Formula; Space group; Case; Method; Atomic volume [A^3/atom]; measured
6H-SiC; -; +0.5% (10-10) biaxial strain; PBEsol+D3(BJ); 10.3; unstrained SiC (6-layer polytype, P63mc): volume = 10.36 Å³/atom (diffraction)
Na2CaSnBr6; R3; -; PBEsol; 31.2; -
LaScSe2; R3m, rhombohedral; -; r2SCAN+SOC; 24.4; -
K2Al2Se3S; P1; -; WC; 32.9; -